| compound | symmetry | experiment | theory | average volume per atom [Å³ per atom] |
|---|---|---|---|---|
| PbSiO3 | P2/c | volume = 14.79 Å³/atom (diffraction) | HSE06+D3 | 14.5 |
| monoclinic NaSbS2 | C2/c | NaSbS2 (P-1): volume = 23.95 Å³/atom (diffraction) | r2SCAN | 24.4 |
| TbB4 | P4/mbm | volume = 10.22 Å³/atom (diffraction) | PBE | 10.2 |
| cubic pyrochlore AgSbO3 | - | volume = 13.44 Å³/atom (298 K, diffraction) | r²SCAN+rVV10 | 13.5 |